[rev-vdW-DF2] litharge (lead(II) oxide), sheet, 3-layer stack: theoretical direct band gap = 2.050 eV [experiment: bulk PbO (P4/nmm): smallest direct gap = 2.84 eV (300 K, optical absorption)]
[DFT-r2SCAN] monoclinic Al2GaIn2P5 in Cm, #8, Pb atom occupying an In lattice site (PbIn) (site 2 of 2), substitution level 1/6 (remark: doubtful): M_tot per cell = 1 μB